Simulation summary

Within HSE06+D3(BJ), YBr<sub>2</sub>Cl in P1 (on the lattice of ScBr2Cl) is found to have a calculated minimum direct energy gap of 4.818 eV.
Within vdW-DF2, YLiSTe in R-3m is found to have an E<sub>form</sub> of -1.78 eV atom⁻¹.
Within PBEsol, In2PBi in I-42d (remark: without LO-TO splitting) is found to have a top zone-centre optical mode of 300 cm⁻¹.
Within PET-OMat-S (machine-learned potential), Ca<sub>4</sub>N<sub>2</sub>Se in Cmcm is found to have an average volume per atom of 20.1 Å³/atom.
PdSe<sub>2</sub>Br<sub>2</sub>Cl<sub>4</sub> in P-1 (at 2 GPa) was studied in PET-OMAD-S+D3(BJ) (machine-learned potential), where its average volume per atom equals 22.9 Å³/atom.
YCoAl2 in Cmcm was studied in WC, where its DOS near E<sub>F</sub> (about ±0.2 eV) equals 0.786 states/eV per atom.
Zr4GeSi in I422 (-1.5% biaxial strain in the (100) plane) was studied in HISS, where its DOS near E<sub>F</sub> (about ±0.2 eV) equals 0.354 states/eV per atom, its strain-induced change in total energy equals 8.058 meV per atom and its avg. in-plane stress (+ = tension) equals -4.601 GPa.
As<sub>2</sub>S<sub>3</sub> in Pnma was studied in PET-OMat-S+D3(BJ) (machine-learned potential), where its E<sub>form</sub> equals -0.20 eV atom⁻¹. Measurements on As2S3 (P21/c) find a formation enthalpy of -92 kJ/mol (with the value derived for the crystal, at 298 K, by fluorine combustion calorimetry).
YNiB<sub>2</sub> in Amm2 was studied in PBEsol, where its E<sub>form</sub> equals -0.34 eV atom⁻¹.
ordered Mg<sub>0.5</sub>Zn<sub>0.5</sub>S<sub>0.75</sub>Te<sub>0.25</sub> in R3m (+1.5% biaxial strain in the (0001) plane) was studied in r2SCAN (remark: without LO-TO splitting), where its top zone-centre optical mode equals 391 cm⁻¹.
Within PET-MAD-S 1.6+D3(BJ) (machine-learned potential), CdSiN2 in I-42d (-2.4% biaxial strain in the (001) plane) (remark: without LO-TO splitting) is found to have a top zone-centre optical mode of 941 cm⁻¹.
Y<sub>2</sub>HfNbSi<sub>2</sub> in P-4m2 was studied in optB88-vdW, where its E<sub>form</sub> equals -0.63 eV atom⁻¹.
Within PET-OMat-S (machine-learned potential), ordered In<sub>0.5</sub>Al<sub>0.5</sub>BP<sub>2</sub> in Pmm2 (at 5 GPa) (remark: without LO-TO splitting) is found to have a top zone-centre optical mode of 668 cm⁻¹.
YZrIr2Al in I-4m2 (-1.2% uniaxial strain along [001]) was studied in HSE06, where its average volume per atom equals 19.7 Å³/atom.
Pd<sub>2</sub>AgZn in P4/mmm was studied in PBEsol, where its average volume per atom equals 14.6 Å³/atom.
NiSiGe in F-43m was studied in PBEsol+DMFT, where its largest paramagnetic-state d-shell local moment at long times equals 0.034 μB, its max. instantaneous d moment equals 0.985 μB and its quasiparticle mass enhancement equals 1.083.
Within LAK, VZrCrRu in P4mm (on the lattice of TaZrCrRu) (remark: doubtful) is found to have a calculated bandgap of 0.00 eV.
Within r²SCAN+SOC, Ir<sub>3</sub>Ga<sub>2</sub>Al in P4/mmm is found to have an average volume per atom of 13.7 Å³/atom.
Within GFN1-xTB (tight binding), 2H-WSe<sub>2</sub> in P6<sub>3</sub>/mmc (+3% shear strain between [11-20] and [0001]) (remark: doubtful: it relaxed to a cell whose proportions differ from the given one's by over 8%) is found to have a lowest optical phonon frequency at Γ (imaginary shown as negative) of 21.40 cm⁻¹.
Within r2SCAN, ZnAlInTiO<sub>6</sub> in R3 is found to have an average volume per atom of 10.5 Å³/atom.
W<sub>2</sub>B in I4/mcm (+1.5% biaxial strain in the (110) plane) was studied in AM05, where its DOS near E<sub>F</sub> (about ±0.2 eV) equals 0.576 states/eV per atom.
TaNb<sub>3</sub>PN<sub>3</sub> in Cm was studied in PBEsol, where its average volume per atom equals 11.9 Å³/atom.
orthorhombic NiGe in Pnma (-2% biaxial strain in the (001) plane) was studied in MACE-MPA-0 (machine-learned potential) (remark: without LO-TO splitting), where its top zone-centre optical mode equals 266 cm⁻¹.
ordered PbS<sub>0.25</sub>Se<sub>0.25</sub>Te<sub>0.5</sub> in R3m (at 3 GPa) was studied in HSE06, where its calculated minimum direct energy gap equals 0.817 eV.